* orthorhombic Sr4ZrTi3O12 (Pmmm), at 4 GPa: rigid-ion Morse (force field) mean atomic volume 12.4 Å³/atom
* orthorhombic TlInPAs (Pmm2): PBE mean atomic volume 29.1 Å³/atom
* PdAuAg6 (P4/mmm), -1.6% biaxial strain in the (001) plane: vdW-DF-cx mean atomic volume 16.6 Å³/atom
* orthorhombic Ge (Cmcm): GFN1-xTB (tight binding) mean atomic volume 26.0 Å³/atom [measured: Ge (Fd-3m): volume 22.64 Å³/atom (298 K, diffraction)]
* cubic TiTe2 (Pa-3): MACE-MPA-0 (machine-learned potential) mean atomic volume 27.0 Å³/atom [measured: TiTe2 (P-3m1): volume 26.76 Å³/atom (diffraction)]
* orthorhombic V2WGe6 (C222): PET-MAD-S 1.6 (machine-learned potential) mean atomic volume 14.5 Å³/atom
* L10 NiFe, -3% biaxial strain in the (001) plane: r²SCAN mean atomic volume 10.8 Å³/atom [measured: unstrained NiFe (P4/mmm): volume 11.49 Å³/atom (diffraction)]
* tetragonal NbP (I41md), +1% uniaxial strain along [001]: LDA mean atomic volume 15.6 Å³/atom
* hexagonal Zr5AuSn3 (P63/mcm): PBEsol mean atomic volume 21.2 Å³/atom
* monoclinic PdNi3Sn4 (Pm), +1% biaxial strain in the (100) plane: PET-OMAD-S (machine-learned potential) mean atomic volume 17.0 Å³/atom
* hexagonal SiGe (P63mc), -3% biaxial strain in the (11-20) plane: Tersoff (force field) mean atomic volume 20.4 Å³/atom
* rhombohedral Pr2TiAlO6 (R-3), -1% uniaxial strain along [0001]: SevenNet-l3i5 (machine-learned potential) mean atomic volume 11.6 Å³/atom